Computed values

Compound & Symmetry & System & Functional & Remark & Result & measured \\
\hline
W2CrSi2C5 & P3m1 & on the lattice of W2HfSi2C5 & DFT (PBEsol) & without LO-TO splitting & highest-frequency Γ mode without LO–TO splitting 703 cm-1 & - \\
In₇P₂As₂Sb₃ & R3m & - & DFT (PBEsol) & - & G_Hill 22.98 GPa; Young's modulus (Voigt–Reuss–Hill average) 59.91 GPa; elastic stiffness coefficient c11 84.64 GPa; elastic stiffness coefficient c12 36.76 GPa; elastic stiffness coefficient c13 29.95 GPa; elastic stiffness coefficient c33 95.25 GPa & - \\
Sc₂S₃ & R-3 & - & HSE06 hybrid DFT & - & computed band-gap energy 2.44 eV & Sc2S3 (Fddd): band gap 2.8 eV \\
Cd₂SrK₂S₄ & C2/m & - & BEEF-vdW & doubtful: it includes the strain energy of another functional's geometry & formation enthalpy -1.22 eV per atom & - \\
InS & Pnnm & ε_biax = -1% in the (100) plane & r2SCAN+rVV10 & - & total energy per atom referenced to zero strain 0.941 meV atom⁻¹; mean biaxial stress (tension positive) -0.634 GPa & - \\
β-Mo₂HfO₈ & C2/c & ε_biax = +1% in the (001) plane & HSE06 hybrid DFT & - & computed Eg^dir 4.546 eV; total energy per atom referenced to zero strain 1.507 meV atom⁻¹; mean biaxial stress (tension positive) 1.760 GPa & - \\
SrTaNO2 & P4mm & - & RPA@r2SCAN & - & formation enthalpy -2.57 eV per atom & - \\
BaAu2 & P6/mmm & - & HSE06 hybrid DFT & - & volume per atom 28.8 Å3/atom & volume 27.44 Å³/atom (diffraction) \\
RbNa2BN2 & I4/mmm & - & rev-vdW-DF2 & doubtful & hole eff. mass (directional harmonic avg.) 2.276 m0 & - \\
Sn₂GeSi₅ & P3m1 & ε_biax = -0.8% in the (0001) plane & OFR2 & - & near-Fermi-level density of states (DOS, window half-width ≈ 0.2 eV) 0.085 states/eV per atom; total energy per atom referenced to zero strain 1.780 meV atom⁻¹; mean biaxial stress (tension positive) -1.371 GPa & - \\
TaScMg & P3m1 & - & optPBE-vdW & - & near-Fermi-level density of states (DOS, window half-width ≈ 0.2 eV) 0.648 states/eV per atom; Fermi-surface average of vF 2.840 10⁵ m/s; directionally averaged bare plasma frequency 2.824 eV; in-plane Drude plasma frequency 3.325 eV; ħω_p,c 1.350 eV; ⟨ρλ⟩ (orientational average) 24.00 10⁻¹⁶ Ω m² & - \\
BaLiP & P4/nmm & - & r2SCAN meta-GGA & doubtful & electron effective mass 0.21 m0 & - \\
Sr2AlAu & Amm2 & - & DFT (PBEsol) & - & compression modulus 34 GPa & - \\
AlGaScN₃ & I4mm & ε_biax = +3% in the (110) plane & DFT (PBEsol) & - & computed band-gap energy 0.72 eV & - \\
TaAu & P4/mmm & 3 + 3 superlattice & r2SCAN meta-GGA & - & volume per atom 17.6 Å3/atom & - \\
ZnIrSr₂C & P4/mmm & - & MACE-MPA-0 (machine-learned potential) & - & G_Hill 25.83 GPa; Young's modulus (Voigt–Reuss–Hill average) 67.08 GPa; elastic stiffness coefficient c11 90.61 GPa; elastic stiffness coefficient c12 14.72 GPa; elastic stiffness coefficient c13 20.71 GPa; elastic stiffness coefficient c33 263.5 GPa & - \\